Computed values

CuAu-ordered GaAlAs2 [P-4m2] (-1.5% biaxial strain in the (001) plane, other dimensions held) was studied in PBEsol+D3 (remark: doubtful), where its mean electron mass equals 0.07 electron masses.

InGaAl2Sb4 [Cm, no. 8] (ε_[001] = -1%, uniaxial) was studied in DFT (PBEsol), where its longest distance from In to its first shell of neighbours equals 2.810 Å and its mean transverse strain equals 0.272 %.

As measured, MgCuSn (F-43m) has a volume of 20.09 Å³/atom (diffraction). Within DFT (PBEsol), MgCuSn [F-43m] is found to have a volume of 19.4 Å³ per atom.

Measurements on TiSi2 (Fddd) find a = 4.8, b = 8.27, c = 8.55 Å (quoted from Rosenkranz and Frommeyer, on the paper's own axes). Measurements on unstrained TiSi2 (orthorhombic, Fddd) find a density of 4.15 g/cm³ (theoretical density). Within DFT-LDA, C54-TiSi2 (ε_[100] = -1.2%, uniaxial) is found to have a lattice constant a of 4.678 Å, a lattice constant b of 8.146 Å, a lattice constant c of 8.465 Å, a density of 4.285 g/cm³, a mean distance to the nearest neighbour of 2.506 Å and a shortest distance from Si to its first shell of neighbours of 2.500 Å.

Within hybrid DFT (HSE06), WVO4 [Cmmm, no. 65] (magnetic ordering: ferromagnetic) is found to have a calculated band gap of 0.00 eV.

Within DFT (PBE), SnSiO4 [Cmmm] (-4.5% biaxial strain in the (100) plane, other dimensions held) is found to have a lowest optical phonon at the zone centre (negative if imaginary) of 129.6 cm⁻¹.

La2BiTiO6 [P4/mmm] (at 8 GPa) was studied in DFT (PBE), where its volume equals 14.3 Å³ per atom.

Within PBE+U, Ba2NdFe3O7 [Fmmm, no. 69] is found to have a lattice constant a of 7.776 Å, a lattice constant b of 8.267 Å and a lattice constant c of 23.76 Å.